Calculations on I4_1/amd Mo2N(001) deposited on Imm2 Cu2GeTe3(010) with r2SCAN+rVV10 yield a work of separation per unit area of 1.62 J m-2, a smallest cross-interface atomic separation of 1.96 Å and a V_CPD of -0.885 eV. With r²SCAN, we obtain for Mo2Si in I4/mcm a K_0 of 260 GPa. With r²SCAN, we obtain for the (100) surface of beta-Mo2N a surface energy of 2.0 J m-2. Calculations on I4/mmm Ba2ZrS4(110) on P63/mmc MoSe2(0001) with r2SCAN+rVV10 yield a work of separation per unit area of 0.225 J m-2, a smallest cross-interface atomic separation of 3.13 Å and an interface dipole potential step ΔV of -0.0284 eV. Calculations on Fm-3m BaF2(111) deposited on Fm-3m CaF2(111) with r2SCAN+rVV10 yield a work of separation per unit area of 0.457 J m-2, a smallest cross-interface atomic separation of 2.20 Å and an interface dipole potential step ΔV of -0.357 eV. Calculations on Fm-3m TiN(100) deposited on F-43m TiPtSn(110) with r2SCAN+rVV10 yield a smallest cross-interface atomic separation of 2.21 Å and an interface dipole potential step ΔV of -1.71 eV. Calculations on ordered PbTe0.5Se0.5 in R-3m with HSE06 yield a theoretical energy band gap of 0.9 eV. As measured, PbTe0.5Se0.5 (alloy, Fm-3m) has a band gap of 0.3 eV (300 K, optical gap). Calculations on P6_3/mmc WSe2(0001) covered by Pnnm RuSb2(010) with r2SCAN+rVV10 with HSE06 band edges yield a valence band offset E_v(RuSb2) − E_v(WSe2) of -0.215 eV and a conduction band offset E_c(RuSb2) − E_c(WSe2) of -1.11 eV. With r2SCAN+rVV10, we obtain for I-42m Cu2CdGeTe4(110) on P63/mmc MoSe2(0001) a work of separation per unit area of 0.254 J m-2, a smallest cross-interface atomic separation of 2.42 Å and an interface dipole potential step ΔV of 0.462 eV. With r2SCAN+rVV10, we obtain for P6_3/mmc Be(10-10) deposited on I4_1/a CaMoO4(112) (remark: this method failed a lab check: work of separation) a work of separation per unit area of 1.09 J m-2. Calculations on SrHfO3/PbHfO3 on a (001) KTaO3 substrate with a dielectric-dependent hybrid + spin-orbit coupling (remark: this method failed a lab check: barrier for electrons) yield a conduction band offset E_c(PbHfO3) − E_c(SrHfO3) of -2.06 eV. Calculations on P4/mbm RbAlF4(100) deposited on I-42d CuGaS2(101) with r2SCAN+rVV10 yield a work of separation per unit area of 0.369 J m-2, a smallest cross-interface atomic separation of 2.00 Å and an interface dipole potential step ΔV of -1.45 eV. Calculations on I4/mmm In(101) deposited on P6_3/mcm Zr5Si3(10-10) with r2SCAN+rVV10 yield a work of separation per unit area of 2.72 J m-2, a smallest cross-interface atomic separation of 2.66 Å and a V_CPD of 0.403 eV. With r2SCAN+rVV10 with HSE06 band edges, we obtain for Pnma SrY2O4(001) covered by Fm-3m BaTe(100) a valence band offset E_v(BaTe) − E_v(SrY2O4) of 1.93 eV and a conduction band offset E_c(BaTe) − E_c(SrY2O4) of -1.32 eV. With r2SCAN+rVV10 with HSE06 band edges, we obtain for the ML SnS/PtTe2 interface (remark: this method failed a lab check: a barrier's change between two contacts, against spectra) an electron injection barrier of 1.15 eV and a hole injection barrier of 0.988 eV. With r2SCAN+rVV10, we obtain for Fm-3m Ag(110) deposited on I-42d CuAlTe2(110) a smallest cross-interface atomic separation of 2.68 Å and an interface dipole potential step ΔV of -0.534 eV.